Within MACE-MPA-0+D3(BJ) (machine-learned potential), ordered Hf₀.₅Zr₀.₅GeO₄ [#82] (+0.8% isotropic strain within the (001) plane) is found to have an E_strained − E_unstrained of 1.777 meV/atom and an average in-plane stress (tensile positive) of 3.338 GPa.
Within RPBE, antifluorite lithium telluride [#225] is found to have a mean atomic volume of 24.0 A^3/atom. Experiment gives it a volume of 22.93 Å³/atom (diffraction).
Within TPSS, Al5P4As [I-4] is found to have a mean atomic volume of 21.2 A^3/atom.
LiMo₃S₆ [#164] was studied in r2SCAN meta-GGA, where its calculated band-gap energy equals 0.00 eV.
Ti3Co3Ge2Si [P-6] (+1% biaxial strain in the (0001) plane) was studied in SevenNet-0 (machine-learned potential), where its E_strained − E_unstrained equals 1.188 meV/atom and its average in-plane stress (tensile positive) equals 1.344 GPa.
ScTaCl₈ [#3] (+1% isotropic strain within the (001) plane) was studied in PBE+D3(BJ), where its lowest q = 0 optical phonon frequency ν_opt (minus sign if imaginary) equals 40.69 cm^-1 and its direction-averaged optical dielectric constant equals 3.468.
EuHgCl₄ [#88] was studied in PBE+U, where its a-axis lattice constant equals 6.866 angstrom and its c equals 14.55 angstrom.
Within PBE+D3(BJ), WMoS2Se2 [P-6m2] (+1.5% biaxial strain in the (0001) plane) is found to have a calculated direct band gap of 0.515 eV. Experiment gives WMoS2Se2 (alloy, P63/mmc) an optical gap of 1.74 eV (nanostructure, UV-Vis absorbance).
Within GGA-PBEsol, CoAlO₃ [#148] is found to have an a-axis lattice constant of 4.786 angstrom, a c of 12.85 angstrom, a density of 5.233 g/cm3, an average nearest-neighbor distance of 1.863 angstrom, a d_min(Co–first shell) of 1.900 angstrom and a distance from cobalt to the furthest atom in its first coordination sphere of 1.909 angstrom.
ordered InGa₀.₅Al₀.₅S₃ [#146] was studied in MACE-MPA-0 (machine-learned potential), where its mean atomic volume equals 20.3 A^3/atom.
Pd₅InAs [#123] (-1.5% isotropic strain within the (001) plane) was studied in GGA-PBEsol, where its calculated band-gap energy equals 0.00 eV.
MoSSe [#8] (+0.5% isotropic strain within the (100) plane) was studied in PBE+D3(BJ) (remark: doubtful), where its conduction-band effective mass equals 0.62 mₑ.
ordered Sn₀.₂₅Ge₀.₇₅ [#115] (+2% axial strain in the [110] direction) was studied in GFN1-xTB (tight binding), where its mean atomic volume equals 26.2 A^3/atom.
MgSn2Cd2S5 [Imm2] (-0.8% biaxial strain in the (010) plane) was studied in GGA-PBEsol, where its a-axis lattice constant equals 3.842 angstrom, its length of lattice vector b equals 5.559 angstrom, its c equals 19.34 angstrom, its density equals 5.199 g/cm3, its average nearest-neighbor distance equals 2.685 angstrom and its d_min(S–first shell) equals 2.564 angstrom.
Within r2SCAN meta-GGA, Y₂TlP₃ [#187] is found to have a DOS within ~0.2 eV of EF of 0.252 states/eV per atom.
Rb₆FeO₄ [#186] was studied in r2SCAN meta-GGA, where its magnetic moment equals 0.00 μ_B/atom.
Within r2SCAN meta-GGA, Ba2CaTi3O9 [Amm2] (+1.5% biaxial strain in the (001) plane) is found to have a calculated band-gap energy of 2.62 eV.
Within GGA-PBEsol, TaW [#65] is found to have a distance from tantalum to the furthest atom in its first coordination sphere of 2.792 angstrom.
niobium metal (Nb) (under 2 GPa pressure) was studied in vdW-DF-cx, where its mean atomic volume equals 17.3 A^3/atom. Measurements on Nb (Im-3m) at ambient pressure find a volume of 17.98 Å³/atom (diffraction).
Sr₂NbTiO₆ [#123] was studied in r2SCAN meta-GGA, where its DOS within ~0.2 eV of EF equals 0.200 states/eV per atom.
Within GGA-PBEsol, Sn₂SbVO₆ [#25] is found to have a formation energy per atom of -1.57 eV/atom.
Within rigid-ion Morse (force field), ordered Mg₀.₂₅Zn₀.₇₅O [#9] (biaxially strained by -3% in the (001) plane, cell otherwise fixed) is found to have an E_strained − E_unstrained of 20.95 meV/atom and an average in-plane stress (tensile positive) of -10.14 GPa.
Within GGA-PBE, VNI [#65] (under 6 GPa pressure) is found to have a DOS within ~0.2 eV of EF of 0.661 states/eV per atom, a DOS spin polarization near EF of 37.79 % and a maximum local spin moment of 0.851 μ_B.
Within GGA-PBE, LaNaO₂ [#166] (using the LaCuO₂ cell parameters) is found to have a lowest q = 0 optical phonon frequency ν_opt (minus sign if imaginary) of -152.9 cm^-1, a direction-averaged optical dielectric constant of 4.085 and a polarization-averaged long-wavelength refractive index of 2.021.
Zr₂WGe₆ [#21] (shear strain of +3% between the [100] and [010] directions) was studied in PET-OMat-S (machine-learned potential), where its E_strained − E_unstrained equals 4.238 meV/atom and its shear stress equals 2.611 GPa.
Pb₃Se₂Te [#164] was studied in r2SCAN meta-GGA, where its mean atomic volume equals 31.0 A^3/atom.
cubic barium titanium oxide was studied in PET-MAD-S 1.6 (machine-learned potential), where its energy relative to the P4mm phase equals 5.43 meV/atom.
ordered Cd₀.₅Hg₀.₅S [#156] (+0.8% isotropic strain within the (101̄0) plane) was studied in Stillinger-Weber (force field) (remark: without LO-TO splitting), where its highest Γ-point phonon frequency equals 367 cm^-1.
SnSiO4 [P-6m2] was studied in GW (G0W0@PBE), where its calculated direct band gap equals 5.901 eV.
ordered AlP₀.₅As₀.₅ [#115] was studied in GGA-PBEsol, where its bulk modulus K equals 79 GPa.
Within GGA-PBE, KLaHf2Se6 [P4/mmm] is found to have a mean atomic volume of 28.1 A^3/atom.
Within rev-vdW-DF2, CoSbO₃ [#99] (+1.6% isotropic strain within the (001) plane) is found to have a magnetic moment of 0.00 μ_B/atom.